Computed values

Compound  Space group  experiment  Method  Volume [Å³ per atom]
monoclinic mercury indium selenide HgIn2Se4  P21/m  HgIn2Se4 (I-4): volume = 28.00 Å³/atom (diffraction)  HSE06+D3  27.1
rhombohedral rubidium indium zirconium bromide RbInZrBr6  R3  -  r2SCAN+rVV10  32.6
Rh3In  P63/mmc  -  r2SCAN  15.1
monoclinic SrSbSeF  P21/m  -  r2SCAN+rVV10  23.9
cubic RuBe2 intermetallic  Fd-3m  -  r2SCAN  9.5
tetragonal thallium aluminum selenide TlAlSe2  I4/mcm  -  r2SCAN+rVV10  25.9
monoclinic strontium yttrium selenide SrY2Se4  P2/m  -  r2SCAN+rVV10  29.9
trigonal TlLuS2O8  P-3  -  r2SCAN+rVV10  15.1
trigonal Ti2MgNH  P3m1  -  r2SCAN  12.9
tetragonal AlKSiS4  I-4  -  r2SCAN  24.9
hexagonal zirconium iridium nitride Zr5Ir3N  P63/mcm  -  r2SCAN  17.1
KAg4As2  R-3m  -  r2SCAN+rVV10  21.8